tetragonal ordered Ta<sub>0.5</sub>Nb<sub>0.5</sub>Te<sub>4</sub> (P422, tetragonal) was studied in PBEsol, where its VRH shear modulus G equals 21.32 GPa, its polycrystalline Young's modulus (Hill) equals 54.18 GPa, its Poisson's ratio (Hill) equals 0.271, its longitudinal acoustic velocity (polycrystalline average) equals 3.005 km/s, its polycrystalline transverse sound velocity equals 1.685 km/s and its Debye temperature (elastic) equals 182.5 K.
Within MACE-MPA-0 (machine-learned potential), monoclinic InScGaN<sub>3</sub> (Cm, monoclinic) is found to have a VRH shear modulus G of 50.84 GPa, a polycrystalline Young's modulus (Hill) of 133.4 GPa, an ω<sub>max</sub>(Γ) of the simulation cell of 614.9 1/cm, a Poisson's ratio (Hill) of 0.312, a longitudinal acoustic velocity (polycrystalline average) of 5.907 km/s and a polycrystalline transverse sound velocity of 3.085 km/s.
orthorhombic InGaAlP<sub>3</sub> (Imm2, orthorhombic) was studied in SevenNet-l3i5 (machine-learned potential), where its VRH shear modulus G equals 37.46 GPa, its polycrystalline Young's modulus (Hill) equals 94.71 GPa, its Poisson's ratio (Hill) equals 0.264, its calculated Vickers hardness (empirical relation) equals 5.656 GPa, its longitudinal acoustic velocity (polycrystalline average) equals 5.606 km/s and its polycrystalline transverse sound velocity equals 3.173 km/s.
Within PET-OMAD-S+D3(BJ) (machine-learned potential), Cs4Pb4BrCl11 (Pm) is found to have a VRH shear modulus G of 9.33 GPa, a polycrystalline Young's modulus (Hill) of 24.31 GPa, an ω<sub>max</sub>(Γ) of the simulation cell of 223.4 1/cm, a ΔE<sub>mix</sub> vs. Pnma CsPbBr<sub>3</sub> and Pnma CsPbCl<sub>3</sub> of 0.784 meV atom⁻¹, a Poisson's ratio (Hill) of 0.303 and a longitudinal acoustic velocity (polycrystalline average) of 2.589 km/s.
rhombohedral GaAlNP (R3m, rhombohedral) was studied in MACE-MPA-0 (machine-learned potential), where its VRH shear modulus G equals 42.84 GPa, its polycrystalline Young's modulus (Hill) equals 110.7 GPa, its elastic stiffness constant C<sub>11</sub> equals 144.6 GPa, its elastic stiffness constant C<sub>12</sub> equals 58.53 GPa, its elastic stiffness constant C<sub>13</sub> equals 49.77 GPa and its elastic stiffness constant C<sub>33</sub> equals 195.0 GPa.
triclinic In<sub>8</sub>Al<sub>3</sub>GaP<sub>12</sub> (P1, triclinic) was studied in PET-OMAD-S (machine-learned potential), where its VRH shear modulus G equals 33.03 GPa, its polycrystalline Young's modulus (Hill) equals 85.64 GPa, its ω<sub>max</sub>(Γ) of the simulation cell equals 415.1 1/cm, its ΔE<sub>mix</sub> vs. Cm In<sub>2</sub>GaP<sub>3</sub> and Cm In<sub>2</sub>AlP<sub>3</sub> equals 0.165 meV atom⁻¹, its Poisson's ratio (Hill) equals 0.296 and its calculated Vickers hardness (empirical relation) equals 4.988 GPa.
monoclinic ordered Hf<sub>0.5</sub>Ti<sub>0.5</sub>NCl (P2<sub>1</sub>/m, monoclinic) was studied in PBE+D3(BJ), where its VRH shear modulus G equals 33.61 GPa, its polycrystalline Young's modulus (Hill) equals 80.71 GPa and its Poisson's ratio (Hill) equals 0.201.
monoclinic Pd<sub>3</sub>PtHg<sub>2</sub>Te<sub>6</sub> (C2/m, monoclinic) was studied in PET-OMat-S (machine-learned potential), where its VRH shear modulus G equals 17.27 GPa, its polycrystalline Young's modulus (Hill) equals 46.31 GPa, its ω<sub>max</sub>(Γ) of the simulation cell equals 199.7 1/cm, its ΔE<sub>mix</sub> vs. P-3m1 Pt<sub>2</sub>HgTe<sub>3</sub> and P-3m1 Pd<sub>2</sub>HgTe<sub>3</sub> equals 0.434 meV atom⁻¹, its Poisson's ratio (Hill) equals 0.341 and its longitudinal acoustic velocity (polycrystalline average) equals 2.801 km/s.
Within PET-OMat-S (machine-learned potential), tetragonal Mo<sub>8</sub>MnCoPt<sub>2</sub>Ni<sub>4</sub> (I4/mmm, tetragonal) is found to have a VRH shear modulus G of 93.50 GPa, a polycrystalline Young's modulus (Hill) of 247.8 GPa, an ω<sub>max</sub>(Γ) of the simulation cell of 267.9 1/cm and a ΔE<sub>mix</sub> vs. P4/mmm Mo<sub>4</sub>CoPtNi<sub>2</sub> and P4/mmm Mo<sub>4</sub>MnPtNi<sub>2</sub> of -1.968 meV atom⁻¹.
trigonal PdNiAl<sub>3</sub> (P3m1, trigonal) was studied in PET-OMat-S (machine-learned potential), where its VRH shear modulus G equals 71.27 GPa, its polycrystalline Young's modulus (Hill) equals 180.2 GPa, its elastic stiffness constant C<sub>11</sub> equals 212.9 GPa, its elastic stiffness constant C<sub>12</sub> equals 86.97 GPa, its elastic stiffness constant C<sub>13</sub> equals 72.42 GPa and its elastic stiffness constant C<sub>33</sub> equals 258.1 GPa.
Within PBEsol, BiSbAs2O8 (Pm) is found to have a VRH shear modulus G of 26.38 GPa, a polycrystalline Young's modulus (Hill) of 65.10 GPa, a Poisson's ratio (Hill) of 0.234, a longitudinal acoustic velocity (polycrystalline average) of 3.643 km/s, a polycrystalline transverse sound velocity of 2.147 km/s and a Debye temperature (elastic) of 289.1 K.
monoclinic ordered SnSi<sub>1.5</sub>Ge<sub>0.5</sub>N<sub>4</sub> (Pm, monoclinic) was studied in PBEsol, where its VRH shear modulus G equals 67.47 GPa, its polycrystalline Young's modulus (Hill) equals 174.9 GPa, its ω<sub>max</sub>(Γ) of the simulation cell equals 981.4 1/cm, its ΔE<sub>mix</sub> vs. Pm SnGe<sub>2</sub>N<sub>4</sub> and Pm SnSi<sub>2</sub>N<sub>4</sub> equals -11.69 meV atom⁻¹, its Poisson's ratio (Hill) equals 0.296 and its calculated Vickers hardness (empirical relation) equals 10.19 GPa.
Within PET-OMat-S (machine-learned potential), monoclinic Tl<sub>3</sub>AsSeS<sub>2</sub> (Cm, monoclinic) is found to have a VRH shear modulus G of 5.20 GPa, a polycrystalline Young's modulus (Hill) of 13.61 GPa, an ω<sub>max</sub>(Γ) of the simulation cell of 338.0 1/cm, a Poisson's ratio (Hill) of 0.309, a longitudinal acoustic velocity (polycrystalline average) of 1.690 km/s and a polycrystalline transverse sound velocity of 0.889 km/s.
Experiment gives CuPt (R-3m) a Debye temperature of 313.6 K (calorimetric, specific heat below 30 K). Within PBEsol, tetragonal CuPt (P4/mmm, tetragonal) is found to have a VRH shear modulus G of 70.67 GPa, a polycrystalline Young's modulus (Hill) of 192.0 GPa, a Poisson's ratio (Hill) of 0.358, a longitudinal acoustic velocity (polycrystalline average) of 4.447 km/s, a polycrystalline transverse sound velocity of 2.090 km/s and a Debye temperature (elastic) of 295.8 K.
Sc5MnAl2C2 (I4/mmm) was studied in MACE-MPA-0 (machine-learned potential), where its VRH shear modulus G equals 74.47 GPa, its polycrystalline Young's modulus (Hill) equals 177.2 GPa, its ω<sub>max</sub>(Γ) of the simulation cell equals 503.2 1/cm, its Poisson's ratio (Hill) equals 0.189, its longitudinal acoustic velocity (polycrystalline average) equals 7.462 km/s and its polycrystalline transverse sound velocity equals 4.619 km/s.
rhombohedral Zr<sub>2</sub>V<sub>3</sub>Zn (R-3m, rhombohedral) was studied in PET-OMat-S (machine-learned potential), where its VRH shear modulus G equals 29.37 GPa, its polycrystalline Young's modulus (Hill) equals 81.23 GPa, its ω<sub>max</sub>(Γ) of the simulation cell equals 262.0 1/cm, its ΔE<sub>mix</sub> vs. Fd-3m ZrV<sub>2</sub> and Fd-3m ZrZn<sub>2</sub> equals 21.00 meV atom⁻¹, its Poisson's ratio (Hill) equals 0.383 and its longitudinal acoustic velocity (polycrystalline average) equals 4.822 km/s.